Computed values

- Sc2TiN3 (P-3m1): PET-OMAD-S (machine-learned potential) average volume per atom 10.4 Å³/atom
- C₆H₈B₂Te₄ (P1̄), P = 1 GPa: DFT (LDA) hole effective mass (harmonic mean over directions) 1.132 mₑ
- GeSbTe3 (R3m), +4.5% biaxial strain in the (0001) plane, other dimensions held: rev-vdW-DF2 density of states within about 0.2 eV of the Fermi energy 0.762 states/eV per atom, direction-averaged in-plane stress σ_ip (positive for tension) 3.244 GPa
- MnCoAl (I4mm): DFT-PBEsol ΔH_f -0.22 eV per atom
- ZnN₆ (C2): optPBE-vdW (remark: doubtful) electron effective mass 1.86 mₑ
- HfZr₂S₃Se₃ (R3): sX-LDA theoretical direct gap E_g,dir 1.714 eV
- MgZnMo₂O₈ (P2), [010]–[001] shear strain: +1.5%: AM05 (remark: doubtful: the differences between the cells may be largely numerical noise or rounding) electron effective mass 1.30 mₑ
- In₄PSb₃ (R3m): PET-OMat-S (machine-learned potential) average volume per atom 33.9 Å³/atom
- LaPdSi₂ (Cmcm): DFT-HSE06 (remark: without LO-TO splitting) highest Γ-point phonon frequency 337 cm-1
- TlCu₃Se₂ (C2/m), +3% isotropic strain within the (001) plane: r²SCAN+SOC average volume per atom 20.1 Å³/atom
- MnFe₂Si₃ (Cmmm): DFT-HSE06 density of states within about 0.2 eV of the Fermi energy 0.238 states/eV per atom, spin polarisation in the vicinity of the Fermi level 13.37 %, max. atomic spin moment m_s 2.862 μ_B
- Pu₃Cd (P4mm): rMS-RPBEl density of states within about 0.4 eV of the Fermi energy 2.478 states/eV per atom, max. atomic spin moment m_s 4.365 μ_B
- Hf₂Ta₃Bi₄ (Cm), lattice fixed to that of Hf₂Ta₃Sb₄: r²SCAN-L theoretical band-gap energy 0.00 eV
- Ge₂N₂O (Imm2): MACE-MPA-0 (machine-learned potential) average volume per atom 14.1 Å³/atom [measured: Ge2N2O (Cmc21): volume = 13.68 Å³/atom (diffraction)]
- AgSn₂Se₃ (Immm), -1% isotropic strain within the (001) plane: DFT-PBEsol density of states within about 0.2 eV of the Fermi energy 0.335 states/eV per atom, energy relative to the unstrained structure 1.522 meV atom⁻¹, direction-averaged in-plane stress σ_ip (positive for tension) -1.003 GPa
- Cu₄Si₂TeSe₅ (Cm): PET-MAD-S 1.6 (machine-learned potential) wavenumber of the lowest-lying optical phonon at the Brillouin zone centre (negative if imaginary) 48.87 cm-1
- HgPbF₆ (R3̄), lattice fixed to that of HgCrF₆: DFT-HSE06 theoretical band-gap energy 3.17 eV
- Mg₃TeSe₂ (Immm): DFT (LDA) (remark: doubtful) electron effective mass 0.24 mₑ
- HfTiMo2N2 (Pm), +2.25% shear strain between [001] and [010]: DFT-HSE06 density of states within about 0.2 eV of the Fermi energy 0.313 states/eV per atom
- La₂Co₂PbGe₃Si₂ (Cm): DFT-PBEsol ΔH_f -0.57 eV per atom
- Y₂BiO₂ (I4/mmm), P = 5 GPa: DFT-PBEsol average volume per atom 18.5 Å³/atom
- LaAu₂Li₂ (I4/mmm), -0.8% isotropic strain within the (001) plane: DFT-PBEsol average volume per atom 20.4 Å³/atom
- Mn₈Co₁₀NiPd (I4/mmm), +1.2% isotropic strain within the (001) plane: PET-OMat-S (machine-learned potential) average volume per atom 11.8 Å³/atom
- TlNiInF6 (P312): DFT (LDA) (remark: doubtful: it includes the strain energy of another functional's geometry) ΔH_f -2.15 eV per atom